DFT results

Y$_3$Ni$_2$CuAl$_3$, (10-10) film, thickness t ≈ 12 Å (ordered-cell indices), La substitution at the outermost Y sites / HSE12 / density of electronic states g(E) within roughly 0.2 eV on either side of the Fermi level 0.523 states/eV per atom
Li2CO3 in P63/mcm / mBJ / calculated largest E$_g$ near the Fermi energy 6.159 eV / calculated E$_{LUMO}$ − E$_{HOMO}$ 6.159 eV [experimental value: Li2CO3 (C2/c): optical gap = 7.5 eV (roughly, between 7.1 and 7.6 eV by the onset's assumed shape, at 295 K, by reflection electron energy loss spectroscopy)]
Cs$_2$Rb$_2$Na$_4$Se$_3$S in I4mm, no. 107 / MACE-MPA-0 (machine-learned potential) / E$_f$ -1.1 eV per atom
CrWMn$_2$Rh$_{12}$ in I4/mmm, no. 139 / PBEsol / average volume per atom 13 Å³/atom
Ta4WC5 in I4/mmm, (110) surface, 8.8 Å film / r²SCAN / surface energy per unit area 1.6 J/m^2
Mg$_2$Cd$_2$Se$_3$Te in C2, no. 5, $\mathrm{Sb_{Se}}$ defect (site 2 of 2), 1 in every 12 substituted / PBEsol / substitution energy E$_{sub}$ 2.7 eV
Ta2NbVN4 in Pmm2, neutral Nb vacancy, 32-atom cell / PBEsol / density of electronic states g(E) within roughly 0.4 eV on either side of the Fermi level 0.293 states/eV per atom / spin polarization ratio near the Fermi energy 1.33 % / net magnetic moment of the simulation cell (spin only) 0.395 μ_B / largest atomic spin magnetic moment 0.201 μ_B
HfZrSbAs in P-3m1, no. 164, $\mathrm{Zn_{As}}$ defect (next to 6 Zr), 1 in every 8 substituted / LDA / density of electronic states g(E) within roughly 0.4 eV on either side of the Fermi level 0.433 states/eV per atom
Ti$_2$SiAsTe$_2$, sheet / BEEF-vdW / density of electronic states g(E) within roughly 0.4 eV on either side of the Fermi level 0.366 states/eV per atom
BaVSn$_2$F$_8$ in P-1, no. 2, (0 1 0) facet, slab thickness = 5.5 Å / r²SCAN / surface energy per unit area 0.3 J/m^2
InAu$_2$Sb in P4/mmm, no. 123, $\mathrm{Ge_{Sb}}$ defect, 1 in every 8 substituted / PBEsol / density of electronic states g(E) within roughly 0.4 eV on either side of the Fermi level 0.421 states/eV per atom
MoOCl$_3$ in P2$_1$/c, no. 14, neutral $\mathrm{V_{O}}$ defect, 40-atom supercell / r2SCAN+rVV10 / net magnetic moment of the simulation cell (spin only) 10 μ_B / largest atomic spin magnetic moment 2.068 μ_B